First-principles data

1. α-oxygen (O), at 4.5 GPa: rVV10 largest spin moment on one atom 0.646 μB
2. MoW2 (Cmme): DFT-LDA density of states within about 0.2 eV of the Fermi level 0.545 states/eV per atom
3. Sn2TiS3Se3 (P3m1): r²SCAN+rVV10 (remark: without LO-TO splitting) highest zone-center phonon 346 cm-1
4. Fr2NaH3 (I4/mmm, #139): LDA+SOC bulk modulus 14 GPa
5. SrBi2O6 (P-31m, #162): SCAN+rVV10 volume 15.9 Å³/atom [lab value: volume = 15.77 Å³/atom (diffraction)]
6. NaCdGaTe3 (Cm, #8): GGA-PBEsol (remark: without LO-TO splitting) highest zone-center phonon 218 cm-1
7. Ti4CO (P2/m, #10): MACE-MPA-0 (machine-learned potential) volume 12.6 Å³/atom
8. LiZnPO4 (I-4): GGA-PBEsol hole mass (harmonic mean over directions) 2.712 m_e, shear modulus (Hill average) 28.08 GPa, Young's modulus (Hill average) 73.85 GPa, elastic constant C11 93.48 GPa, elastic constant C12 41.88 GPa